Compound, Symmetry, System, Method, Remark, Result, expt.
Mg2CdZnO4, P4/mmm, -, r2SCAN, -, lattice constant a 4.396 Å; lattice constant c 4.399 Å; density 5.673 g/cm³; mean distance to the nearest neighbour 2.198 Å, -
PbTaSbO6, F-43m, -, PBE, doubtful, hole mass (harmonic mean over directions) 1.655 m_e, -
tetragonal GaInSc₃N₅, "I4mm, no. 107", +1% axial strain in the [001] direction, PBEsol, -, volume 11 Å³/atom, -
rhombohedral In₂SeS, "R3m, no. 160", -, SevenNet-l3i5+D3(BJ) (machine-learned potential), -, energy of formation -0.5 eV/atom, -
SnGe, P63/mmc, -, GFN1-xTB (tight binding), doubtful: it relaxed to a cell whose proportions differ from the given one's by over 8%, volume 21 Å³/atom, -
CdHgTe2, Cm, Cm order with 56% unlike pairs, r2SCAN, -, calculated band gap 0.3 eV, -
hexagonal Ti₃AlC₂ (titanium aluminum carbide 312), "P6₃/mmc, no. 194", +2% axial strain in the [11-20] direction, PBE, -, volume 13 Å³/atom, -
trigonal In₄SeS₃, "P3m1, no. 156", -, PET-OMat-S+D3(BJ) (machine-learned potential), -, elastic constant C44 9.65 GPa; Poisson's ratio (Hill average) 0.282, -
rhombohedral V₂Te₃, "R-3, no. 148", -, PBE, -, density of states within about 0.2 eV of the Fermi level 1.008 states/eV per atom; spin polarisation near the Fermi level 89.27 %; largest spin moment on one atom 2.025 μB, -
Rb2Sn2O5, P4/mmm, -, r2SCAN, doubtful: it includes the strain energy of another functional's geometry, energy of formation -1.7 eV/atom, -
orthorhombic Hf₂LaKO₆, "Amm2, no. 38", -, PBE, -, hole mass (harmonic mean over directions) 1.387 m_e, -
Sn2Ge5Si, Pm, +4.5% uniaxial strain along [100], PBEsol, -, longest distance from Ge to its first shell of neighbours 2.670 Å; mean transverse strain -0.965 %, -
monoclinic TiZrHf₂N₄, "P2/m, no. 10", "under biaxial strain of +2% in the (001) plane, other dimensions fixed", PBE, -, mean distance to the nearest neighbour 2.264 Å; shortest distance from N to its first shell of neighbours 2.250 Å; longest distance from N to its first shell of neighbours 2.306 Å, -
cubic In₂CdLi, "F-43m, no. 216", -, PET-MAD-S 1.6 (machine-learned potential), -, lowest optical phonon at the zone centre (negative if imaginary) 73.32 cm⁻¹, -
orthorhombic Zr₂HfBa₃O₉, "Cmmm, no. 65", "biaxial ε∥ = +0.5%, (001) plane", PBE, -, volume 15 Å³/atom, -
cubic double perovskite BiNaCs₂I₆, -, "biaxial ε∥ = -1.5%, (111) plane", HSE06@PBE, -, calculated band gap 3.0 eV, -
B2 RhAl, "Pm-3m, no. 221", -, MACE-MPA-0 (machine-learned potential), -, shear modulus (Hill average) 103.8 GPa; Young's modulus (Hill average) 266.2 GPa; elastic constant C11 318.9 GPa; elastic constant C12 146.2 GPa; elastic constant C44 117.4 GPa; Poisson's ratio (Hill average) 0.282, -
tetragonal SnLiKN₂, "P-4m2, no. 115", -, r2SCAN, -, mean electron mass 0.22 m_e, -
trigonal W₂Se₃Te, "P3m1, no. 156", "P3m1 configuration, 24% heteroatomic pairs", rev-vdW-DF2, -, volume 22 Å³/atom, -
GeBi₂Te₄, -, freestanding sheet, HSE06, -, calculated band gap 1.4 eV, -
stannite-type CFTSe, -, "under biaxial strain of +1.5% in the (001) plane, other dimensions fixed", r2SCAN, -, net moment 0.0 μB/atom, -
CuO, P42/mnm, -, PBEsol, without LO-TO splitting, top optical phonon 540 cm-1, "CuO (monoclinic (tenorite), C2/c): highest zone-centre phonon = 625 cm⁻¹ (powder, 300 K, Raman spectroscopy)"
Cd₂SSe, -, "freestanding sheet, lattice fixed to that of Sn₂SSe", HSE06, -, calculated band gap 1.3 eV, -
rhombohedral Ga₂TeSe, "R3m, no. 160", -, LDA, -, energy of formation -0.4 eV/atom, -
orthorhombic CrHfN, "Cmmm, no. 65", -, r2SCAN, doubtful: it includes the strain energy of another functional's geometry, energy of formation -0.9 eV/atom, -
orthorhombic Mo₂WTaSe₈, "Pmm2, no. 25", "biaxial ε∥ = -1.2%, (010) plane", GFN1-xTB (tight binding), -, "density of states within about 0.4 eV of the Fermi level 0.315 states/eV per atom; energy relative to the unstrained cell 3.145 meV/atom; mean in-plane stress, positive in tension -2.215 GPa", -
InAl2GaAs3Sb, P1, P1 order with 54% unlike pairs, LDA, doubtful: it includes the strain energy of another functional's geometry, energy relative to the Cm order with 54% unlike pairs -5.214 meV/atom, -
marcasite-type ruthenium diantimonide, -, "biaxial ε∥ = -1%, (001) plane", rev-vdW-DF2, without LO-TO splitting, top optical phonon 243 cm-1, -
orthorhombic Co₆Ti₂Ta, "C222, no. 21", -, revTPSS, doubtful: it includes the strain energy of another functional's geometry, energy of formation -0.1 eV/atom, -
monoclinic Ta₃HfO₈, "C2/m, no. 12", -, PBEsol, -, volume 12 Å³/atom, -
monoclinic MoBaP₂O₈, "C2/m, no. 12", "biaxial ε∥ = +2%, (001) plane", PBEsol, -, volume 15 Å³/atom, unstrained MoBaP2O8 (C2/m): volume = 14.06 Å³/atom (diffraction)
tetragonal Ru₂TaTi, "P4/mmm, no. 123", -, r2SCAN, -, lowest optical phonon at the zone centre (negative if imaginary) 131.4 cm⁻¹, -